Simulation summary

At the HSE06 level, strontium samarium oxide (#227) (temperature: 600) shows a lattice thermal conductivity along c at 600 K by the Boltzmann equation in HSE06 of 5.59 W/(m K).
Measurements on TiO (Fm-3m) find a volume of 9.89 Å³/atom (diffraction). According to r2SCAN, epsilon-titanium monoxide has a volume of 10 Å³/atom.
At the Boltzmann equation in PET-MAD, on a structure that the potential relaxed and DFT didn't level, LuAgTe2 (P3m1) (temperature: 300) shows a mean lattice thermal conductivity at 300 K by the Boltzmann equation in a learned potential of 0.665 W/(m K), a lattice thermal conductivity in its best direction at 300 K by the Boltzmann equation in a learned potential of 0.76 W/(m K), a lattice thermal conductivity in its worst direction at 300 K by the Boltzmann equation in a learned potential of 0.47 W/(m K), a ratio of the best direction's lattice thermal conductivity to the worst's at 300 K by the Boltzmann equation in a learned potential of 1.64, a mean lattice thermal conductivity with one isotope of each element at 300 K by the Boltzmann equation in a learned potential of 0.67 W/(m K) and a mean width of the phonons, as a share of their frequency, at 300 K by the Boltzmann equation in a learned potential of 6.70 %.
According to r2SCAN+rVV10, K2Te3 (Pnma) has a density of 4.16 g/cm³, an energy above competing phases of -29 meV/atom and a cohesive energy of 2.73 eV/atom.
According to r2SCAN, Chevrel phase LiMo6Se8 (R-3) has a spin polarisation of the current, negative for the minority spin of 14 %, a lowest plasma frequency of any direction of 1.16 eV, a highest plasma frequency of any direction of 1.39 eV, a resistivity times mean free path of 49.2 10⁻¹⁶ Ω m², a resistivity times mean free path, along the best axis of 47.2 10⁻¹⁶ Ω m² and a resistivity times mean free path, along the worst axis of 53.8 10⁻¹⁶ Ω m².
At the derived from AMSET without the carriers' screening of phonons (r2SCAN's bands fitted to HSE06's, with spin-orbit coupling), and from the phonons' Boltzmann equation (r2SCAN+rVV10) level, Mg₂Te₃Zn (#9) shows a peak figure of merit with electrons at 300 K for the calculated lattice of 0.0084.
According to r2SCAN, defect chalcopyrite cadmium gallium telluride has a shear modulus of 18 GPa and a Young's modulus of 44 GPa.
At the r2SCAN level, the (11-20) surface of Chevrel-phase YMo6S8 (R-3) shows a work function of 5.2 eV.
At the r2SCAN level, Ra2Ge (Pnma) shows a free path beyond which half of the heat is carried at 300 K by the Boltzmann equation in r2SCAN of 13.9 nm and a share of the heat-carrying phonons' scattering that is by four-phonon collisions at 300 K by the Boltzmann equation in r2SCAN of 10.8 %.
At the r2SCAN level, double perovskite La₂LiO₆Os shows a formation energy of -2.7 eV/atom.
According to HSE06, GeHfSe₃ (#62) has a calculated band gap of 1.3 eV.
At the Boltzmann equation in r2SCAN, with Te's mass set to 95.2 level, Al₂Cu₂SeTe₃ (#5) (temperature: 300, mass of: Te, mass: 95.2) shows a share of the lattice thermal conductivity that is tunnelling between modes at 300 K by the Boltzmann equation in r2SCAN, with one element's mass changed of 1.23 %, a share of the heat-carrying phonons' scattering that is by four-phonon collisions at 300 K by the Boltzmann equation in r2SCAN, with one element's mass changed of 12.9 %, a free path beyond which half of the heat is carried at 300 K by the Boltzmann equation in r2SCAN, with one element's mass changed of 147.1 nm, a lattice thermal conductivity along a at 300 K by the Boltzmann equation in r2SCAN, with one element's mass changed of 7.46 W/(m K), a lattice thermal conductivity along b at 300 K by the Boltzmann equation in r2SCAN, with one element's mass changed of 6.44 W/(m K) and a lattice thermal conductivity along c at 300 K by the Boltzmann equation in r2SCAN, with one element's mass changed of 7.14 W/(m K).
According to ensemble Monte Carlo (on r2SCAN's valleys corrected by HSE06), Al₂Se₆Zn₃ (#5) (bands: hse06, direction: fastest, kelvin: 300, field: 100, length: 50) has a mean velocity of electrons over their first 50 nm at 100 kV/cm of 2.65 10⁷ cm/s and an electron mobility along the field by Monte Carlo of 600 cm²/(V s).
At the r2SCAN level, Hg₄S₃Se (#31) shows a magnetic moment of 0.0 μB/atom.
According to r2SCAN, C₄Ga₄Zr (0001) (#164) has a surface energy of 0.5 J/m2.
Experimentally, Nb5Si3 (I4/mcm) has a density of 7.16 g/cm³. At the r2SCAN level, pentaniobium trisilicide (#140) shows a density of 7.07 g/cm³, an energy above competing phases of -61 meV/atom, a cohesive energy of 6.49 eV/atom and a states at Fermi level of 0.37 per eV per atom.
According to r2SCAN+rVV10, barium cerium(IV) phosphate (#12) has a magnetic moment of 0.0 μB/atom.
According to PBEsol, the (112) surface of TiCuSiAs (P4/nmm) has a work function of 4.6 eV.
At the r2SCAN level, Ca₂Si₃ (131) (#63) shows a work function of 3.6 eV.
At the r2SCAN level, Cu₂O₂Ra (100) (#141) shows an ionization potential of 3.2 eV.
According to r2SCAN, Sb₂SrZn₂ (0001) (#164) has a surface energy of 0.3 J/m2.
At the HSE06 level, Cd₇MgO₈ (#156) shows a calculated band gap of 1.4 eV.
At the r2SCAN level, cubic BaSnO3 (Pm-3m) (carriers: electrons, per-atom: 0.02) shows a superconducting temperature with 0.02 electrons per atom in r2SCAN of 0.0 K, a superconducting temperature by anisotropic theory with 0.02 electrons per atom in r2SCAN of 0.0 K, an electron-phonon coupling λ with 0.02 electrons per atom in r2SCAN of 0.14 and a logarithmic mean energy of the phonons that couple with 0.02 electrons per atom in r2SCAN of 53.2 meV.
At the r2SCAN, from the optical spectrum level, Bi₃TeY₄ (#139) shows a plasma energy of the free electrons of 3.36 eV.